DFT results

compound, space group, experiment, functional, V/N [A^3/atom]
vivianite (Fe₃(PO₄)₂·8H₂O), -, volume = 8.38 Å³/atom (diffraction), r2SCAN+U+rVV10, 8.1
Ag2SnSe2S, Cmc21, -, r²SCAN, 26.6
Sr₂Na₄SiP₄, "Cc, no. 9", -, r²SCAN, 24.6
NaCa2, P4/nmm, -, r²SCAN, 41.0
η-carbide Co₂Mo₄C, -, -, r²SCAN, 12.7
CrNbSi, "P6̄2m, no. 189", -, r²SCAN, 14.7
zinc gallium sulfide, "P4̄2m, no. 111", -, r²SCAN, 20.7
monocalcium gallate, "C2, no. 5", CaGa2O4 (P21/c): volume = 13.29 Å³/atom (diffraction), r²SCAN, 13.6
palladium, "Fm3̄m, no. 225", volume = 14.75 Å³/atom (diffraction), r²SCAN, 15.0
anti-Ruddlesden-Popper Sr4Sb2O, I4/mmm, -, r2SCAN+rVV10, 30.2
AlNbHf₂, "Cmcm, no. 63", -, r²SCAN, 19.3
BeZnGe₂N₄, "Pmn2₁, no. 31", -, r²SCAN, 10.2